At the DFT-r2SCAN level, a (110) slab of Ti-Ta-Sn compound Ti2TaSn (P4/mmm) (7.2-Å-thick slab) shows a theoretical Eg of 0.00 eV.
According to DFT-r2SCAN, a (100) slab of lithium strontium ruthenium oxide (LiSr2RuO6) (I4/m) (5.4-Å-thick slab) has a theoretical Eg of 1.03 eV.
According to DFT-HSE06, a (001) slab of Rh-Pd compound Rh4Pd (Immm) (20.2-Å-thick slab) has a theoretical Eg of 0.00 eV.
At the SG4 level, Ta4HfC3N (Cm) shows a theoretical Eg of 0.00 eV.
According to DFT-HSE06, a (100) slab of CuHfSiAs (P4/nmm) (5.4-Å-thick slab) has a theoretical Eg of 0.00 eV.
According to DFT-HSE06, the (10-10) surface of MgPdGa (P-62m) (21.3 Å film) has a theoretical Eg of 0.00 eV.
At the HSE06+D3 level, TaS2H (R3m) shows a theoretical Eg of 2.82 eV.
According to TM, strontium aluminum titanium oxide (SrAl2TiO6) (C2/c) has a theoretical Eg of 4.15 eV.
At the DFT-r2SCAN level, a (10-10) film of Ca-Pt-Al-Sn compound Ca3PtAl3Sn2 (thickness ≈ 12 Å, indices referred to the ordered cell, Sr substituted for the outermost Ca) shows a theoretical Eg of 0.00 eV.
At the DFT-HSE06 level, a (10-10) film of Na3Sr3Sb2Bi (thickness ≈ 14 Å, indices referred to the ordered cell, Eu substituted for the outermost Sr) shows a theoretical Eg of 0.94 eV.
According to DFT-HSE06, CdSiPAs (Cc) has a theoretical Eg of 1.83 eV.
According to HSEsol, a (110) slab of Mn-Au-Ag compound MnAuAg (I4mm) (4.7-Å-thick slab) has a theoretical Eg of 0.00 eV.
According to DFT-HSE06, BaMgS2 (Pmmn) has a theoretical Eg of 3.23 eV.
According to DFT-HSE06, a (010) slab of rubidium silver mercury selenide (RbAgHgSe2) (C2/m) (8.8-Å-thick slab) has a theoretical Eg of 2.02 eV.
At the DFT-PBEsol level, a (010) slab of ordered In0.4Al0.6P0.2As0.8 (Cm) (4.1-Å-thick slab) shows a theoretical Eg of 1.81 eV.
According to DFT-HSE06, a (010) slab of ordered Zr0.5Ti0.5PtSi (Pmc2_1) (7.4-Å-thick slab) has a theoretical Eg of 0.00 eV.
At the DFT-r2SCAN level, a (110) slab of zirconium gold carbide (Zr3AuC) (Cmcm) (6.5-Å-thick slab) shows a theoretical Eg of 0.00 eV.
At the DFT-HSE06 level, a (11-20) slab of Mg-Y-Pt-Al compound MgYPt4Al2 (R-3m) (8.6-Å-thick slab) shows a theoretical Eg of 0.00 eV.
At the DFT-HSE06 level, a (010) slab of cesium lead zinc sulfide (Cs2PbZn2S4) (C2/m) (8.1-Å-thick slab) shows a theoretical Eg of 2.63 eV.
At the BLYP level, the Ta-In compound Ta3In (P4/mmm) shows a theoretical Eg of 0.00 eV.
According to DFT-r2SCAN, tin hafnium sulfide (SnHfS3) (Pnma) has a theoretical Eg of 1.42 eV.
At the DFT-r2SCAN level, the (100) surface of Zr2NiCu (P21/m) (9.9 Å film) shows a theoretical Eg of 0.00 eV.
According to DFT-HSE06, a (10-10) film of Fe-Pt compound FePt2 (film thickness ~15 Å) has a theoretical Eg of 0.00 eV.
According to HSEsol, the Nb-W-Mo compound Nb3WMo2 (Cmmm) has a theoretical Eg of 0.00 eV.
According to DFT-HSE06, a (10-10) slab of wurtzite LiBr (10.7-Å-thick slab) has a theoretical Eg of 6.04 eV. In experiments on bulk LiBr (Fm-3m), the band gap is 7.6 eV.
At the HISS level, rubidium lithium lead oxide (Rb2Li2PbO4) (C2/m) shows a theoretical Eg of 3.59 eV.
According to HISS, BaAu2SnS4 (I222) has a theoretical Eg of 2.16 eV.
According to PBEsol+D3, AlInBr6 (C2) has a theoretical Eg of 2.74 eV.
At the HSE06+D3 level, a sheet of MoSSe (R3m) (2 ML) shows a theoretical Eg of 1.61 eV. When MoSSe (Janus 1H monolayer, P3m1) is measured, the optical gap is 1.75 eV (monolayer, 77 K, photoluminescence).
At the v2-sregTM level, a (110) slab of Y-Sc-In-Al compound YScInAl (F-43m) (7.5-Å-thick slab) shows a theoretical Eg of 0.00 eV.
At the LDA (VWN) level, Sr2Ba4N3H3 (C2/m) shows a theoretical Eg of 1.65 eV.
According to DFT-r2SCAN, a (11-20) slab of Pd-Ni-Cu-In compound PdNiCuIn2 (P3m1) (4.3-Å-thick slab) has a theoretical Eg of 0.00 eV.